Calculated properties

Formula	Symmetry	Theory	Result	measured
Ni2GeO4	Fd-3m	r²SCAN+U	dω_max/dP 4.9 cm-1/GPa; Grüneisen parameter γi of the highest-wavenumber mode 1.35; lowest Grüneisen parameter among modes from 50 cm-1 upward 0.14; bulk modulus B 208 GPa	bulk modulus 203 GPa
Na₃SbO₃	I4̄3m	DFT (r2SCAN)	dω_max/dP 6.8 cm-1/GPa; Grüneisen parameter γi of the highest-wavenumber mode 0.46; lowest Grüneisen parameter among modes from 50 cm-1 upward 0.1; bulk modulus B 46 GPa	-
cubic double perovskite strontium aluminum niobate	-	DFT (r2SCAN)	dω_max/dP 6.3 cm-1/GPa; Grüneisen parameter γi of the highest-wavenumber mode 1.38; lowest Grüneisen parameter among modes from 50 cm-1 upward 0.7; bulk modulus B 185 GPa	-
Ga₂Al₃O₈	C2/m	DFT (r2SCAN)	dω_max/dP 5.2 cm-1/GPa; Grüneisen parameter γi of the highest-wavenumber mode 1.26; lowest Grüneisen parameter among modes from 50 cm-1 upward 0.26; bulk modulus B 191 GPa	-
CaRh₂Ge₂	I4/mmm	DFT (r2SCAN)	dω_max/dP 3.4 cm-1/GPa; Grüneisen parameter γi of the highest-wavenumber mode 1.43; lowest Grüneisen parameter among modes from 50 cm-1 upward 0.8; bulk modulus B 113 GPa	-
Mn₂Au	I4/mmm	DFT (r2SCAN)	dω_max/dP 3.1 cm-1/GPa; Grüneisen parameter γi of the highest-wavenumber mode 1.56; lowest Grüneisen parameter among modes from 50 cm-1 upward 1.56; bulk modulus B 111 GPa	-
HfNiAl	P6̄2m	DFT (r2SCAN)	dω_max/dP 3.4 cm-1/GPa; Grüneisen parameter γi of the highest-wavenumber mode 1.59; lowest Grüneisen parameter among modes from 50 cm-1 upward 1.11; bulk modulus B 157 GPa	-
CaGa₂Al₂	I4/mmm	DFT (r2SCAN)	dω_max/dP 5.4 cm-1/GPa; Grüneisen parameter γi of the highest-wavenumber mode 1.18; lowest Grüneisen parameter among modes from 50 cm-1 upward 1.18; bulk modulus B 66 GPa	-
Nd5Ge3C	P63/mcm	DFT (r2SCAN)	dω_max/dP 6.8 cm-1/GPa; Grüneisen parameter γi of the highest-wavenumber mode 0.96; lowest Grüneisen parameter among modes from 50 cm-1 upward -0.2; bulk modulus B 71 GPa	-
CsBiSiS4	P21/c	r²SCAN+rVV10	dω_max/dP 5.3 cm-1/GPa; Grüneisen parameter γi of the highest-wavenumber mode 0.19; lowest Grüneisen parameter among modes from 50 cm-1 upward -0.52; bulk modulus B 20 GPa	-
Heusler Fe₂VGa	-	DFT (r2SCAN)	dω_max/dP 2.6 cm-1/GPa; Grüneisen parameter γi of the highest-wavenumber mode 1.59; lowest Grüneisen parameter among modes from 50 cm-1 upward 1.59; bulk modulus B 159 GPa	-
MgTi₃N	Pm3̄m	DFT (r2SCAN)	dω_max/dP 7.8 cm-1/GPa; Grüneisen parameter γi of the highest-wavenumber mode 1.91; lowest Grüneisen parameter among modes from 50 cm-1 upward 0.88; bulk modulus B 149 GPa	-
B2 VFe	-	DFT (r2SCAN)	dω_max/dP 3.2 cm-1/GPa; Grüneisen parameter γi of the highest-wavenumber mode 1.76; lowest Grüneisen parameter among modes from 50 cm-1 upward 1.76; bulk modulus B 111 GPa	bulk modulus 176 GPa (ultrasonic pulse-echo)
PrBi₂O₄I	P4/mmm	DFT (r2SCAN)	dω_max/dP 4.7 cm-1/GPa; Grüneisen parameter γi of the highest-wavenumber mode 0.57; lowest Grüneisen parameter among modes from 50 cm-1 upward 0.38; bulk modulus B 62 GPa	-
ScCo2	Fd-3m	DFT (r2SCAN)	dω_max/dP 5.0 cm-1/GPa; Grüneisen parameter γi of the highest-wavenumber mode 2.20; lowest Grüneisen parameter among modes from 50 cm-1 upward 0.39; bulk modulus B 140 GPa	-
Bi₂Sb₂S₃	R3̄m	r²SCAN+rVV10	dω_max/dP 1.4 cm-1/GPa; Grüneisen parameter γi of the highest-wavenumber mode 0.16; lowest Grüneisen parameter among modes from 50 cm-1 upward -0.33; bulk modulus B 29 GPa	-
CTGS	P321	DFT (r2SCAN)	dω_max/dP 3.3 cm-1/GPa; Grüneisen parameter γi of the highest-wavenumber mode 0.37; lowest Grüneisen parameter among modes from 50 cm-1 upward -2.1; bulk modulus B 111 GPa	-
Ti₂CN	P4/mmm	DFT (r2SCAN)	dω_max/dP 2.8 cm-1/GPa; Grüneisen parameter γi of the highest-wavenumber mode 1.30; lowest Grüneisen parameter among modes from 50 cm-1 upward 1.3; bulk modulus B 281 GPa	-
Ba3Fe3TaSi2O14	P321	r²SCAN+U	dω_max/dP 4.8 cm-1/GPa; Grüneisen parameter γi of the highest-wavenumber mode 0.45; lowest Grüneisen parameter among modes from 50 cm-1 upward -4.5; bulk modulus B 92 GPa	-
Cr3Ir	Pm-3n	DFT (r2SCAN)	dω_max/dP 3.0 cm-1/GPa; Grüneisen parameter γi of the highest-wavenumber mode 1.71; lowest Grüneisen parameter among modes from 50 cm-1 upward 1.47; bulk modulus B 165 GPa	-
CrB-type HfNi	-	DFT (r2SCAN)	dω_max/dP 2.7 cm-1/GPa; Grüneisen parameter γi of the highest-wavenumber mode 1.93; lowest Grüneisen parameter among modes from 50 cm-1 upward 1.5; bulk modulus B 161 GPa	-
V₃GeN	Cmcm	DFT (r2SCAN)	dω_max/dP 2.4 cm-1/GPa; Grüneisen parameter γi of the highest-wavenumber mode 0.74; bulk modulus B 206 GPa	-
Ca₁₉Ag₈N₇	Fm3̄m	DFT (r2SCAN)	dω_max/dP 12.9 cm-1/GPa; Grüneisen parameter γi of the highest-wavenumber mode 1.18; lowest Grüneisen parameter among modes from 50 cm-1 upward 0.1; bulk modulus B 48 GPa	-
Ba₂Mn₂Bi₂O	P6₃/mmc	r²SCAN+rVV10	dω_max/dP 5.8 cm-1/GPa; Grüneisen parameter γi of the highest-wavenumber mode 0.41; lowest Grüneisen parameter among modes from 50 cm-1 upward 0.41; bulk modulus B 44 GPa	-